DFT results

Mg6PdIn2 [P-62m, no. 189] by DFT-r2SCAN -> volume per atom 21 Å³ per atom
Hg2Zn3Se4Te [R3m, no. 160] by r2SCANh -> volume per atom 26 Å³ per atom
Nb4V3WAl4 [P2/m, no. 10] by DFT-r2SCAN -> volume per atom 16 Å³ per atom
In3AlAs4 [R3m, no. 160], +1.6% uniaxial strain along [11-20] by PET-OMat-S+D3(BJ) (machine-learned potential) -> volume per atom 27 Å³ per atom
Sc2SiGeS6 [R3] by HSE06+D3(BJ) -> volume per atom 20 Å³ per atom
Sr2MoWO6 [P-1, no. 2] by DFT-PBEsol -> volume per atom 12 Å³ per atom
TaIrSi [F-43m, no. 216] by DFT-HSE06 -> volume per atom 17 Å³ per atom [expt.: TaIrSi (Pnma): volume = 14.64 Å³/atom (diffraction)]
Ti2VMoN2 [Imm2, no. 44], -1% uniaxial strain along [001] by MACE-MPA-0 (machine-learned potential) -> volume per atom 12 Å³ per atom
BaSrGe [F-43m, no. 216] by DFT-r2SCAN -> volume per atom 41 Å³ per atom
Cs2Fe4Se3S [Amm2, no. 38] by GAM -> volume per atom 22 Å³ per atom
Cr3Si-type Nb3Pt by TM -> volume per atom 17 Å³ per atom [expt.: volume = 17.13 Å³/atom (diffraction)]
Ge2F2IBr [Cc] by r2SCAN+rVV10+SOC -> volume per atom 24 Å³ per atom